Computed values

crystal; symmetry; system; method; remark; net spin moment [μB/atom]; observed
Fe2SeTe; -; sheet; LDA; -; 0.00; -
cubic Co4VTa; #216; -; PBEsol; doubtful; 0.12; -
CoTiCu2; Pmmm; on the lattice of CoNiCu2; MS2; -; 0.23; -
cubic Co7Ti4Ge6; #229; -; PBE; -; 0.00; -
MnFePdNi5; P4/mmm; -; LDA; doubtful; 1.18; -
trigonal Mn2SrAs2; #164; -; r2SCAN; -; 0.00; -
SrCoNO2; P4/mmm; -; LDA; -; 0.07; -
orthorhombic PVO4; #65; +2.4% isotropic strain within the (001) plane; PBE+U; -; 0.00; -
orthorhombic CoFe2Eu2Ge5; #72; -; PBE+U; -; 1.18; -
orthorhombic Mn6Sr4SO16; #42; -; PBE+U; -; 0.00; -
inverse Heusler Mn2CoAl; F-43m; +2.4% biaxial strain in the (001) plane; PBE0; doubtful; 0.50; unstrained Mn2CoAl (F-43m): saturation moment per atom = 0.4875 μB (polycrystal, 5 K, SQUID)
TiNiGe; Pnma; -; PBE; -; 0.00; -
orthorhombic CrBa3AsSb2; #64; -; PBE; -; 0.43; -
α-MnTe; P63/mmc; +2.4% biaxial strain in the (0001) plane, other dimensions held; PBE; -; 0.00; -
bcc nickel; -; -; MS2; -; 0.61; Ni (bcc, Im-3m): saturation moment per atom = 0.52 μB (film, grown on GaAs(100), thickness up to 3.5 nm)
cubic Cu3MgO4; #215; at a pressure of 4 GPa; PBEsol; -; 0.00; -
SbVO3F; P21/c; -; PBE+U; -; 0.17; -
tetragonal Pt3CoHf2Si4; #115; -; PBE; -; 0.06; -
trigonal VWSeTe3; #156; -; vdW-DF-cx; -; 0.14; -
trigonal FeNa2O2F; #164; -; PBE+U; -; 0.00; -
RuWO5; I4mm; -; PBEsol; -; 0.10; -
Ru2Co2Ni; R3m; -; PBEsol; -; 0.70; -
Co4HfZrNi4; Cmmm; on the lattice of Co4HfZrSi4; r2SCAN; -; 0.74; -
rhombohedral V3CoSrO8; #166; -; PBE+U; -; 0.00; -